First-principles data

[GIPAW in r²SCAN-L, on the structure from r²SCAN] AlSiCN (P3m1), element: C: mean isotropic ¹³C chemical shift δ_iso = 35.4 ppm, largest span of ¹³C's shielding = 38.5 ppm
[r2SCAN meta-GGA] yttrium gallium nitride (YGa3N4) (Cm), (10-1)-oriented surface: surface formation energy = 1.31 J m⁻²
[r2SCAN meta-GGA] NbSiO4 (I41/amd): K0 = 218 GPa
[r2SCAN meta-GGA] IrAl3 intermetallic (P63/mmc): cell volume per atom = 15.3 Å³ per atom
[r2SCAN meta-GGA] Sc4ON3 (Cmmm): transport spin polarisation Pt (negative for minority spin) = 0.00 %, minimum plasma frequency over all directions = 4.76 eV, highest Drude plasma frequency along any direction = 4.89 eV, ρλ figure of merit = 16.5 10⁻¹⁶ Ω m², ρ × λ (best axis) = 16.1 10⁻¹⁶ Ω m², resistivity × electron MFP, worst axis = 17.2 10⁻¹⁶ Ω m²
[r²SCAN+rVV10] La2OSe2 (P21/c): cell volume per atom = 24.5 Å³ per atom
[r2SCAN meta-GGA] WRe2B (Cmcm): cell volume per atom = 12.6 Å³ per atom
[Boltzmann equation in r²SCAN] Zn2SiO5 (Imm2): coherence fraction κC/(κP + κC) at 300 K from r2SCAN BTE calculations = 3.79 %, highest-to-lowest directional ratio of lattice thermal conductivity κl at 300 K obtained by solving the BTE with r2SCAN force constants = 1.29, lattice thermal conductivity along the least conductive direction at 300 K (r2SCAN) = 5.82 W/(m·K), mean fractional phonon linewidth at T = 300 K from r²SCAN Boltzmann transport calculations = 2.26 %, Tr(κL)/3 at 300 K from DFT (r2SCAN) and the Boltzmann transport equation = 6.83 W/(m·K)
[a model fitted to full electron-phonon transport (PBEsol, on bands fitted to HSE06's, with spin-orbit coupling)] rock-salt strontium oxide: p-type PF_max (averaged over directions, model fitted to full electron-phonon matrix elements) = 6.8 μW/(cm K²)
[HSE06, on the structure from r²SCAN, of the electrons alone, at long wavelengths] Eu2SiO4 (europium orthosilicate) (P21/c): birefringence = 0.031, n = 1.885 [experiment: refractive index 1.893 (at 589 nm, middle principal value, 295 K, interference microscopy on immersed wedges)]
[r²SCAN, for the best-conducting or the mean polarisation] niobium molybdenum telluride (NbMoTe4) (P-6m2): interband onset energy (interband ε₂ = 1, best-conducting or average polarisation) = 0.61 eV, lowest plasmon energy (best-conducting or mean polarization) = 0.49 eV
[r2SCAN meta-GGA] V5SiB2 (I4/mcm): middle principal plasma frequency normalised by the highest = 0.90, total solar absorptance of a smooth, flat surface = 44 %, daylight transmittance at a film thickness of 10 nm = 22 %, −Re(ε)/Im(ε) at a wavelength of 350 nm = 0.00, R at 350 nm = 49 %, reflectance difference between polarizations at 350 nm = 3 points
[HSE06 hybrid DFT] magnesium cadmium zinc sulfide (Mg2CdZnS4) (I-42m): computed Eg = 3.44 eV
[Boltzmann equation in r²SCAN] Li3AgS2 (Ibam): coherence fraction κC/(κP + κC) at 300 K from r2SCAN BTE calculations = 9.95 %, highest-to-lowest directional ratio of lattice thermal conductivity κl at 300 K obtained by solving the BTE with r2SCAN force constants = 1.64, lattice contribution to the thermal conductivity along the least conducting axis at 300 K, calculated by solving the BTE with the r²SCAN functional = 2.16 W/(m·K), mean fractional phonon linewidth at T = 300 K from r²SCAN Boltzmann transport calculations = 3.23 %, directionally averaged lattice contribution to the thermal conductivity at 300 K (DFT, r2SCAN) = 2.7 W/(m·K)
[r²SCAN, from the Fermi surface] ScTi intermetallic (P-6m2): mean plasma frequency = 2.54 eV
[r2SCAN meta-GGA] MgPdAu4 intermetallic (C2/m): K0 = 141 GPa
[anisotropic Eliashberg theory in r²SCAN] CaAg10Zn2 intermetallic (Fmmm): r2SCAN superconducting critical temperature from the anisotropic Eliashberg equations with any spin–orbit coupling (SOC) correction applied = 0.0 K
[r2SCAN meta-GGA] silver vanadium oxide (AgV3O8) (P21/m): computed Eg = 0.94 eV
[Boltzmann equation in the hybrid HSE06] Cu2BeGeS4 (I-4), temperature: 300: Tr(κph)/3 at 300 K at the HSE06 level = 7.36 W/(m·K), lowest directional lattice thermal conductivity at 300 K from the Boltzmann transport equation with HSE06 = 7.35 W/(m·K), ratio of maximum to minimum directional lattice thermal conductivity at 300 K from the Boltzmann transport equation with HSE06 = 1.00, mean relative phonon linewidth at 300 K (BTE, HSE06) = 2.03 %, wave-like tunneling fraction of κL at 300 K from the Boltzmann transport equation with HSE06 = 1.53 %
[DD-r²SCANH with spin-orbit coupling] ScInSe3 (Cmc21): DD-r²SCANH direct–fundamental gap difference Eg,dir − Eg = 0.50 eV
[r2SCAN meta-GGA] Ag2ZnSiTe4 (I-4): modulus of rigidity = 17 GPa, modulus of elasticity in tension = 46 GPa
[r2SCAN meta-GGA] Mg2GeSiN4 (Pmn21): K0 = 174 GPa
[PBEsol, with HSE06's band energies] indium aluminum telluride (InAlTe3) (Cc): ambipolar electron-hole mobility = 68.1 cm²/Vs
[Boltzmann equation in the hybrid HSE06+D3] Bi2Sn2Te5 (P-3m1) (remark: relaxed again to a volume 9% smaller than its try's): ratio of maximum to minimum directional lattice thermal conductivity at 300 K from the Boltzmann transport equation with HSE06 = 1.46, wave-like tunneling fraction of κL at 300 K from the Boltzmann transport equation with HSE06 = 11.54 %, mean relative phonon linewidth at 300 K (BTE, HSE06) = 2.00 %, lowest directional lattice thermal conductivity at 300 K from the Boltzmann transport equation with HSE06 = 1.52 W/(m·K), Tr(κph)/3 at 300 K at the HSE06 level = 2 W/(m·K)
[r2SCAN meta-GGA] Zr2PtAl3 intermetallic (P63/mmc) (remark: the magnetic order is undecided): net magnetic moment μ = 0.00 μB/atom
[r²SCAN+rVV10] eulytine (bismuth orthosilicate): formation enthalpy = -2.23 eV/atom
[r2SCAN meta-GGA] strontium terbium oxide (SrTb2O4) (Pnma), (001)-oriented surface (remark: 4f levels left out): valence band maximum below the vacuum level = 5.37 eV
[r2SCAN meta-GGA] lanthanum cobalt germanide (LaCoGe) (P4/nmm), (001)-oriented surface: surface formation energy = 0.43 J m⁻²
[r²SCAN+D3] Sb4S3 (Pnma): integrated intensity of the strongest infrared band = 249 km/mol per formula unit, ΣI_IR/V (all modes) = 5.29 km/mol per Å³, relative contribution of the strongest band to the total infrared intensity = 22 %, frequency of the highest optical mode at q = 0 neglecting LO–TO splitting = 345 cm⁻¹
[r2SCAN meta-GGA] ScMn6Ge6 (P6/mmm): K0 = 139 GPa
[r2SCAN meta-GGA] SrTa2Ir2 intermetallic (I4/mmm): formation enthalpy = -0.55 eV/atom
[r²SCAN+rVV10] NbIBr2Cl (C2/m): BTE-calculated LTC along the a axis at 300 K using r2SCAN = 0.63 W/(m·K), κL along b at 300 K (r2SCAN, phonon BTE) = 3.43 W/(m·K), lattice thermal conductivity along the c axis at 300 K (BTE, r2SCAN) = 0.62 W/(m·K), Λ at κ_cum/κL = 0.5 (r2SCAN phonon BTE, 300 K) = 12.7 nm, average LTC at 300 K excluding isotope scattering, from r2SCAN Boltzmann transport calculations = 1.57 W/(m·K), proportion of heat-carrying phonon scattering due to four-phonon interactions in an r2SCAN BTE calculation at 300 K = 18.4 %